Computed values

[LDA] AgCaPd2Zn2 (space group P-3m1, #164): density of states within about 0.2 eV of the Fermi level = 0.395 states/eV per atom
[r2SCAN+rVV10] RhCd (space group P213), on the lattice of RhSn: density of states within about 0.2 eV of the Fermi level = 0.930 states/eV per atom
[HISS] Al2La6O (space group Fm-3m, #225), +1.5% axial strain along [110] at fixed cross-section: density of states within about 0.2 eV of the Fermi level = 0.711 states/eV per atom, energy relative to the unstrained cell = 1.695 meV/atom, uniaxial stress, positive in tension = 1.213 GPa
[PBEsol] SSn2 (space group P63/mmc, #194): density of states within about 0.2 eV of the Fermi level = 0.387 states/eV per atom
[r2SCAN+SOC] ZnWN2 (space group P63mc): density of states within about 0.2 eV of the Fermi level = 0.022 states/eV per atom
[LDA] As2Au2BaLa (space group P-3m1, #164): density of states within about 0.2 eV of the Fermi level = 0.465 states/eV per atom
[HSE06] GeSn (space group P63mc, #186), uniaxially strained by +0.5% along [0001]: density of states within about 0.2 eV of the Fermi level = 0.007 states/eV per atom
[PBEsol] HgLa2Pt2 (space group Immm, #71), keeping the La2Pt2Zn lattice: density of states within about 0.2 eV of the Fermi level = 0.695 states/eV per atom
[HSE12s] Ge2Mo3Nb3Si (space group P-62m, #189): density of states within about 0.2 eV of the Fermi level = 0.266 states/eV per atom
[r2SCAN] Ag2InTa (space group P4mm, #99), keeping the ZrAg2In lattice: density of states within about 0.2 eV of the Fermi level = 0.468 states/eV per atom, mean Fermi velocity = 5.484 10⁵ m/s, Drude plasma energy (mean over directions) = 4.579 eV, Drude plasma energy (in the basal plane) = 4.784 eV, Drude plasma energy (along c) = 4.137 eV, resistivity times mean free path, ρλ (mean over directions) = 13.96 10⁻¹⁶ Ω m²
[PBEsol] AgB2Ti2 (space group Cmmm, #65): density of states within about 0.2 eV of the Fermi level = 0.475 states/eV per atom, shear modulus (Hill average) = 107.5 GPa, Young's modulus (Hill average) = 268.8 GPa, Poisson's ratio (Hill average) = 0.250, longitudinal speed of sound in a polycrystal = 7.074 km/s, transverse speed of sound in a polycrystal = 4.085 km/s
[HSE06] Cu2P2Ti (space group P-3m1, #164): density of states within about 0.2 eV of the Fermi level = 0.110 states/eV per atom
[r2SCAN] CaGa2Zn (space group Cmcm, #63): density of states within about 0.2 eV of the Fermi level = 0.331 states/eV per atom
[r2SCAN] CSi5 (space group I-4m2, #119), (001) plane strained biaxially by +0.75%: density of states within about 0.2 eV of the Fermi level = 0.028 states/eV per atom, energy relative to the unstrained cell = 1.249 meV/atom, mean in-plane stress, positive in tension = 1.630 GPa
[r2SCAN] CuZr2N (space group R3m): density of states within about 0.2 eV of the Fermi level = 0.427 states/eV per atom, mean Fermi velocity = 3.058 10⁵ m/s, Drude plasma energy (mean over directions) = 2.836 eV, Drude plasma energy (in the basal plane) = 3.061 eV, Drude plasma energy (along c) = 2.324 eV, resistivity times mean free path, ρλ (mean over directions) = 25.53 10⁻¹⁶ Ω m²
[HISS] copper germanium telluride (space group Imm2, #44), uniaxially strained by -1.5% along [001]: density of states within about 0.2 eV of the Fermi level = 0.034 states/eV per atom
[HSE06] Ta4Pt (space group Fmmm): density of states within about 0.2 eV of the Fermi level = 0.793 states/eV per atom
[MS-PBEl] Ca2HfZrAs4 (space group P2/m): density of states within about 0.2 eV of the Fermi level = 0.133 states/eV per atom
[MS2] HfMo2Si6 (space group C222, #21) (remark: doubtful: the average over energy may be far from the value at the Fermi level itself, and can even change the other way): density of states within about 0.2 eV of the Fermi level = 0.242 states/eV per atom
[PBEsol] Heusler AlCo2Ti, +2% axial strain along [110] at fixed cross-section: density of states within about 0.2 eV of the Fermi level = 0.477 states/eV per atom, mean Fermi velocity = 3.023 10⁵ m/s, spin polarisation near the Fermi level = 62.77 %, largest spin moment on one atom = 0.589 μB, energy relative to the unstrained cell = 4.956 meV/atom, uniaxial stress, positive in tension = 6.611 GPa; vs expt.: unstrained AlCo2Ti (Fm-3m): ordered moment = 0.35 μB (for Co)
[HISS+SOC] La2Pd2Sn (space group Immm, #71): density of states within about 0.2 eV of the Fermi level = 0.218 states/eV per atom
[r2SCAN+SOC] Ga2AlBSb4 (space group P3m1), -2% biaxial strain in the (0001) plane: density of states within about 0.2 eV of the Fermi level = 0.027 states/eV per atom, energy relative to the unstrained cell = 9.288 meV/atom, mean in-plane stress, positive in tension = -2.934 GPa
[r2SCAN] FeNb2V3 (space group R-3m, #166), (0001) plane strained biaxially by +1.5%: density of states within about 0.2 eV of the Fermi level = 0.793 states/eV per atom, energy relative to the unstrained cell = 5.029 meV/atom, mean in-plane stress, positive in tension = 3.725 GPa
[optB86b-vdW] CuIn (space group P6/mmm, #191): density of states within about 0.2 eV of the Fermi level = 0.344 states/eV per atom